* W<sub>4</sub>S<sub>5</sub>Se<sub>3</sub> (Pm, monoclinic): HSE calculated width of the largest electronic gap close to E<sub>F</sub> 1.475 eV, calculated HOMO-LUMO gap 1.475 eV
* CuAu-ordered GaAlAs<sub>2</sub>: PBE+D4 calculated width of the largest electronic gap close to E<sub>F</sub> 0.800 eV, calculated HOMO-LUMO gap 0.800 eV
* K<sub>4</sub>HgP<sub>2</sub> (R-3m, rhombohedral), Na<sub>K</sub> (10-fold site), 1-in-16 replacement: HSE06@PBE calculated width of the largest electronic gap close to E<sub>F</sub> 1.590 eV, calculated HOMO-LUMO gap 1.590 eV
* Ga<sub>2</sub>AlN<sub>3</sub> (Cm, monoclinic), Cu<sub>i</sub><sup>×</sup>, 36-atom supercell: LDA calculated width of the largest electronic gap close to E<sub>F</sub> 2.282 eV, calculated HOMO-LUMO gap 0.000 eV [measured: Ga2AlN3 (alloy, P63mc): band gap = 4.09 eV (film, photoluminescence peak)]
* Bi2InSbS2Te4, sheet: revPBE+D3(BJ) calculated width of the largest electronic gap close to E<sub>F</sub> 0.880 eV, calculated HOMO-LUMO gap 0.880 eV
* marcasite-type RuSb<sub>2</sub>: HSE calculated width of the largest electronic gap close to E<sub>F</sub> 0.531 eV, calculated HOMO-LUMO gap 0.531 eV [measured: band gap = 0.29 eV (marcasite, single crystal, electrical resistivity)]
* PbFCl-type SrFCl, S<sub>Cl</sub>, 1-in-8 replacement: HSE06@PBE calculated width of the largest electronic gap close to E<sub>F</sub> 4.107 eV, calculated HOMO-LUMO gap 1.961 eV, total spin moment per cell 1 Bohr magnetons, largest atomic spin magnetic moment 0.432 Bohr magnetons
* AgCoO<sub>2</sub> (P6<sub>3</sub>/mmc, hexagonal): WC calculated width of the largest electronic gap close to E<sub>F</sub> 0.325 eV, calculated HOMO-LUMO gap 0.325 eV
* 4H-ZnS: B3LYP calculated width of the largest electronic gap close to E<sub>F</sub> 3.597 eV, calculated HOMO-LUMO gap 3.597 eV [measured: band gap = 3.85 eV (4H)]
* 6H-SiC (P63mc): HSE06@PBE calculated width of the largest electronic gap close to E<sub>F</sub> 2.934 eV, calculated HOMO-LUMO gap 2.934 eV [measured: band gap = 3.0 eV (6H, indirect)]
* GaAs, N<sub>As</sub>, 1-in-16 replacement: HSE06@PBE calculated width of the largest electronic gap close to E<sub>F</sub> 0.793 eV, calculated HOMO-LUMO gap 0.793 eV [measured: undoped GaAs (zincblende, F-43m): band gap = 1.42 eV (300 K, spectroscopic ellipsometry)]
* RbLaS2 (R-3m, No. 166): HSE06+D3(BJ) calculated width of the largest electronic gap close to E<sub>F</sub> 3.622 eV, calculated HOMO-LUMO gap 3.622 eV [measured: RbLaS2 (R-3m): band gap = 3.84 eV (doped, band edge in photoluminescence excitation)]
* CaCdSi<sub>2</sub>O<sub>6</sub> (C2/c, monoclinic), V<sub>Cd</sub><sup>×</sup>, 40-atom supercell: GGA-PBEsol calculated width of the largest electronic gap close to E<sub>F</sub> 3.787 eV, calculated HOMO-LUMO gap 0.000 eV
* InGa<sub>3</sub>Se<sub>4</sub> (P3m1, trigonal), Cl<sub>Se</sub> (site 3 of 4), 1-in-16 replacement: PBE+rVV10L (remark: doubtful: the moment doesn't fit the electron count, so bands are partly filled on this k-mesh) calculated width of the largest electronic gap close to E<sub>F</sub> 0.341 eV, calculated HOMO-LUMO gap 0.000 eV
* Zn<sub>2</sub>SeTe (P3m1, trigonal): HSE06@PBE calculated width of the largest electronic gap close to E<sub>F</sub> 1.473 eV, calculated HOMO-LUMO gap 1.473 eV [measured: ZnSe0.5Te0.5 (alloy, F-43m): band gap = 2.12 eV]
* SbSeI (Pnma): LDA calculated width of the largest electronic gap close to E<sub>F</sub> 1.202 eV, calculated HOMO-LUMO gap 1.202 eV [measured: band gap = 1.7 eV]
* CaMgF4 (P4/mmm): HSE03 calculated width of the largest electronic gap close to E<sub>F</sub> 8.210 eV, calculated HOMO-LUMO gap 8.210 eV
* SnSiO<sub>4</sub> (Cmmm, orthorhombic), V<sub>O</sub><sup>×</sup> (4-fold site), 24-atom supercell: HSE (remark: doubtful: a label or description may not fit the structure that was computed) calculated width of the largest electronic gap close to E<sub>F</sub> 3.478 eV, calculated HOMO-LUMO gap 3.478 eV
* HgAl<sub>2</sub>S<sub>4</sub> (P-42m, tetragonal): WC calculated width of the largest electronic gap close to E<sub>F</sub> 1.336 eV, calculated HOMO-LUMO gap 1.336 eV
* Al2AsPO8 (I-4), neutral Al vacancy, 24-atom cell: HSE06@PBE calculated width of the largest electronic gap close to E<sub>F</sub> 3.028 eV, calculated HOMO-LUMO gap 1.884 eV, total spin moment per cell 3 Bohr magnetons, largest atomic spin magnetic moment 0.452 Bohr magnetons
* InAlN<sub>2</sub> (Pna2<sub>1</sub>, orthorhombic), O<sub>N</sub> (site 2 of 2), with 12.5% oxygen: GGA-PBE calculated width of the largest electronic gap close to E<sub>F</sub> 1.125 eV, calculated HOMO-LUMO gap 0.000 eV [measured: Al0.5In0.5N (alloy, wurtzite, P63mc): optical gap = 2.56 eV (film, sputtered on sapphire, degenerate n-type 10^20-10^21 cm-3, Burstein-Moss shifted)]
* Mg3ZnO4 (R-3m): PBEsol0 calculated width of the largest electronic gap close to E<sub>F</sub> 5.827 eV, calculated HOMO-LUMO gap 5.827 eV
* Si2N2O (Cmc21), neutral Si vacancy, 30-atom cell: r2SCAN+D4 calculated width of the largest electronic gap close to E<sub>F</sub> 3.935 eV, calculated HOMO-LUMO gap 0.735 eV
* rhombohedral WS<sub>2</sub>, P<sub>S</sub> (site 1 of 2), 1-in-24 replacement: PBE+D3(BJ) calculated width of the largest electronic gap close to E<sub>F</sub> 0.792 eV, calculated HOMO-LUMO gap 0.000 eV [measured: undoped WS2 (3R, R3m): optical gap = 2.07 eV]